First-principles data

Calculations on the La(Hf) defect in 1T-hafnium disulfide (1-in-9 replacement) with rev-vdW-DF2 yield a computed largest gap near EF of 1.112 eV and a computed energy gap between occupied and unoccupied states of 0.000 eV. As measured, undoped HfS2 (CdI2-type layered hexagonal, P-3m1) has a band gap of 2.01 eV (single crystal, 300 K, optical absorption).
With r2SCAN meta-GGA, we obtain for the Ga(Ni) defect in ZnNi3O4 (#166) (1-in-12 replacement) (remark: doubtful: the moment doesn't fit the electron count, so bands are partly filled on this k-mesh) a computed largest gap near EF of 2.039 eV and a computed energy gap between occupied and unoccupied states of 0.000 eV.
Calculations on a neutral S interstitial in Al2SeS (R3m) (28-atom cell) with HSE06@PBE yield a computed largest gap near EF of 2.118 eV and a computed energy gap between occupied and unoccupied states of 2.118 eV.
Calculations on a neutral O interstitial in ZnGeN2 (R3m) (under -0.8% of biaxial strain in the (0001) plane (on the ordered crystal's own axes), 28-atom cell) with PBE0 yield a computed largest gap near EF of 1.746 eV and a computed energy gap between occupied and unoccupied states of 1.746 eV. In the lab, undoped ZnGeN2 (Pna21) shows a band gap of 3.42 eV (powder).
With SCAN, we obtain for Sn substituting for Al (next to 3 As and 1 P) in Al2PAs (R3m) (1 in 14) a computed largest gap near EF of 1.639 eV and a computed energy gap between occupied and unoccupied states of 0.000 eV.
With DFT (PBEsol), we obtain for In substituting for Ge in SnGe2Si3N8 (C2/m) (12.5% In) a computed largest gap near EF of 1.200 eV and a computed energy gap between occupied and unoccupied states of 0.000 eV.
With HSE06 hybrid DFT, we obtain for Na3SbSeS3 (R3m) a computed largest gap near EF of 2.810 eV and a computed energy gap between occupied and unoccupied states of 2.810 eV.
With PBEsol+D3(BJ), we obtain for the neutral S(Se) defect (site 3 of 3) in In3GaSe3S (#156) (32-atom supercell) a computed largest gap near EF of 0.438 eV and a computed energy gap between occupied and unoccupied states of 0.438 eV.
With vdW-DF-cx, we obtain for monoclinic LaTaO4 (P21/c) a computed largest gap near EF of 3.400 eV and a computed energy gap between occupied and unoccupied states of 3.400 eV.
Calculations on a neutral Te-on-Sb antisite (next to 6 Se) in a sheet of Sb3GaSe4Te2 (20-atom cell) with DFT (PBE) yield a computed largest gap near EF of 0.333 eV and a computed energy gap between occupied and unoccupied states of 0.000 eV.
With vdW-DF, we obtain for 2H-molybdenum diselenide a computed largest gap near EF of 0.775 eV and a computed energy gap between occupied and unoccupied states of 0.775 eV. When MoSe2 (P63/mmc) is measured, the band gap is 1.1 eV (2H, indirect).
With B3LYP, we obtain for HfZrS2Se2 (P3m1) (under +2.4% of biaxial strain in the (0001) plane) a computed largest gap near EF of 1.700 eV and a computed energy gap between occupied and unoccupied states of 1.700 eV.
With HSE06 hybrid DFT, we obtain for the C(N) defect in willemite-II silicon nitride (#220) (1-in-16 replacement) (remark: doubtful) a computed largest gap near EF of 2.432 eV and a total magnetization of the cell of 1 μ_B. Experimentally, undoped Si3N4 (amorphous) has a band gap of 5.0 eV (stoichiometric).
With HSE06 hybrid DFT, we obtain for the neutral Mg(Al) defect in MgAl2SiO6 (#164) (40-atom supercell) a computed largest gap near EF of 3.490 eV and a computed energy gap between occupied and unoccupied states of 0.000 eV.
Calculations on the neutral V(Se) defect (site 2 of 3) in MoSSe (#8) (27-atom supercell) with HSE06@PBE (remark: doubtful) yield a computed largest gap near EF of 0.853 eV. In the lab, MoSSe (P3m1) shows an optical gap of 1.78 eV (film, 1 layer, 0 K, photoluminescence of the neutral exciton).
With AM05, we obtain for K substituting for Rb in vacancy-ordered double perovskite Rb2TeBr6 (Fm-3m) (1 in 8) a computed largest gap near EF of 1.796 eV and a computed energy gap between occupied and unoccupied states of 1.796 eV. Experiment gives undoped Rb2TeBr6 (Fm-3m) an optical gap of 2.0 eV (300 K, diffuse reflectance).